dolerophanite (Cu₂O(SO₄)) by revPBE+D3 -> local spin moment on Cu 0.52 Bohr magnetons; vs experiment: ordered moment 0.86 μB (monoclinic dolerophanite, for Cu, 1.5 K, neutron powder diffraction)
CuSiO₃·H₂O dioptase by vdW-DF-cx -> local spin moment on Cu 0.60 Bohr magnetons
thiospinel CuV₂S₄ by optB86b-vdW -> local spin moment on Cu 0.00 Bohr magnetons, local spin moment on V 1.09 Bohr magnetons
haydeeite (Cu₃Mg(OH)₆Cl₂) by rev-vdW-DF2 -> local spin moment on Cu 0.62 Bohr magnetons
BaCuB₂O₅ [C2] by PBE0 -> local spin moment on Cu 0.75 Bohr magnetons
CaCuP₂O₇ [P2₁/c] by PBE+D3 -> local spin moment on Cu 0.64 Bohr magnetons
CuAs₂O₄ [P4₂/mbc] by LAK -> local spin moment on Cu 0.73 Bohr magnetons
type-a KCuF₃ by HSEsol -> local spin moment on Cu 0.80 Bohr magnetons; vs experiment: ordered moment 0.49 μB (for Cu, neutron diffraction)
copper metaborate CuB₂O₄ by HSEsol -> local spin moment on Cu 0.76 Bohr magnetons
green phase BaY₂CuO₅ by r2SCAN+rVV10 -> local spin moment on Cu 0.63 Bohr magnetons; vs experiment: ordered moment 0.55 μB (orthorhombic Pnma, for Cu, neutron diffraction)
monoclinic CuO [C2/c] by r2SCAN+U -> local spin moment on Cu 0.64 Bohr magnetons; vs experiment: ordered moment 0.65 μB (for Cu)
BaEr₂CuO₅ [Pnma] by BLYP (remark: 4f moments left out) -> local spin moment on Cu 0.53 Bohr magnetons